AgSb3S6 in C2/m, monoclinic
functional: r²SCAN
cell volume per atom: 23.6 Å^3/atom

ordered AlSb0.2As0.8 in Immm, orthorhombic
functional: r²SCAN
cell volume per atom: 19.2 Å^3/atom

rhombohedral Al4C3
functional: optB88-vdW
cell volume per atom: 11.6 Å^3/atom
experiment: volume = 11.42 Å³/atom (diffraction)

Ba2Cu2Cd2S5 in C2/m, monoclinic, uniaxial [001] strain of -2%
functional: PET-OMAD-S+D3(BJ) (machine-learned potential)
cell volume per atom: 20.8 Å^3/atom

Zr4AgAu3Zn4 in Imm2
functional: GGA-PBEsol
cell volume per atom: 17.2 Å^3/atom

Cd2Zn5S5Te2 in R3m, rhombohedral
functional: vdW-DF2
cell volume per atom: 26.4 Å^3/atom

Ga2SeTe2 in R-3m, rhombohedral
functional: rVV10
cell volume per atom: 26.4 Å^3/atom

YZnBC in P4/nmm, tetragonal
functional: GGA-PBEsol
cell volume per atom: 12.9 Å^3/atom

Sc4OSe3 in Cmmm, orthorhombic
functional: r2SCAN+D3(BJ)
cell volume per atom: 17.8 Å^3/atom

Fe2CoPtNi2 in P4mm, -2.4% biaxial strain in the (110) plane
functional: r²SCAN
cell volume per atom: 11.9 Å^3/atom

V3Mo3Ge2Si in P-62m
functional: GGA-PBEsol
cell volume per atom: 14.2 Å^3/atom

Ca6HfO8 in Fm-3m, cubic
functional: HISS
cell volume per atom: 14.4 Å^3/atom

Y3PtNi2 in P4/mmm, tetragonal
functional: MACE-MPA-0 (machine-learned potential)
cell volume per atom: 20.2 Å^3/atom

Ta5NbC3 in Cm
functional: r²SCAN
cell volume per atom: 13.8 Å^3/atom

ZrInAl2 in I-4m2, tetragonal
functional: WC
cell volume per atom: 18.7 Å^3/atom

V2Ni in Fmmm, orthorhombic
functional: r2SCAN-L
cell volume per atom: 12.3 Å^3/atom

ordered Hf0.5Zr0.5SeTe in C2/m, monoclinic, under biaxial strain of -2.4% in the (100) plane
functional: r2SCAN+rVV10
cell volume per atom: 27.6 Å^3/atom

NaNiO2 in P21/c, monoclinic
functional: r2SCAN+rVV10
cell volume per atom: 9.7 Å^3/atom
experiment: NaNiO2 (C2/m): volume = 9.98 Å³/atom (diffraction)

CdI2-type SiS2 in P-3m1, +1.5% uniaxial strain along [11-20]
functional: HSE06+D3(BJ)
cell volume per atom: 17.2 Å^3/atom
experiment: unstrained SiS2 (I-42d): volume = 21.34 Å³/atom (diffraction)

ordered CdS0.5Se0.25Te0.25 in I-4m2, tetragonal, at a pressure of 1.5 GPa
functional: r2SCAN+rVV10
cell volume per atom: 22.2 Å^3/atom

PbSn in R-3m
functional: GGA-PBEsol
cell volume per atom: 38.1 Å^3/atom

LaPd2Ag3 in P6/mmm, hexagonal
functional: r2SCAN+rVV10
cell volume per atom: 19.5 Å^3/atom

CaLa2AlO in P4/mmm
functional: LDA
cell volume per atom: 23.0 Å^3/atom

ordered Mg0.5Zn0.5O in R3m, rhombohedral, at a pressure of 5 GPa
functional: GGA-PBEsol
cell volume per atom: 11.5 Å^3/atom